Simulation summary

Compound & Space group & observed & Method & Remark & Atomic volume [Å^3/atom] \\
\hline
Ga$_{2}$AgLa$_{2}$ & P4/mbm & - & DFT-r2SCAN & - & 25.1 \\
Al$_{2}$PdPtZr$_{2}$ & Amm2 & - & DFT-r2SCAN & - & 17.2 \\
InKTe$_{2}$ & I4/mcm & volume 33.53 Å³/atom (diffraction) & DFT-PBEsol & - & 33.3 \\
Cu2GeSTe2 & Cm & - & DFT-PBEsol & - & 23.3 \\
Pt$_{3}$PdZr$_{2}$Mg$_{2}$ & Imm2 & - & BEEF-vdW & - & 18.4 \\
PtZrSe$_{3}$Te & Cm & - & r2SCAN+D3(BJ) & - & 24.8 \\
CuMg$_{2}$As$_{2}$O$_{8}$ & P-1 & - & DFT-r2SCAN & - & 11.9 \\
Hg$_{2}$Cd$_{3}$Zn$_{5}$Se$_{2}$Te$_{8}$ & Pm & - & Stillinger-Weber (force field) & - & 29.7 \\
Pd$_{2}$Ni$_{2}$CuRh & I4mm & - & PET-OMat-S (machine-learned potential) & - & 13.1 \\
Ni$_{4}$Pt$_{4}$CoFe & P4mm & - & DFT-PBEsol & - & 12.5 \\
Ta5Cu & C2/m & - & EAM (force field) & doubtful: it relaxed to a cell whose proportions differ from the given one's by over 8% & 17.0 \\
VTiGe & Pnma & - & DFT-PBEsol & - & 14.6 \\
Sc12SbAsSe10 & C2/m & - & DFT-PBEsol & - & 20.1 \\
PtTiHf$_{2}$S$_{8}$ & P2/m & - & HSE06+D3 & - & 20.9 \\
ordered PtSe$_{0.75}$S$_{0.25}$ & Pm-3m & - & DFT-PBEsol & - & 17.2 \\
CrVTaC$_{2}$ & R3m & - & PET-OMat-S (machine-learned potential) & - & 10.8 \\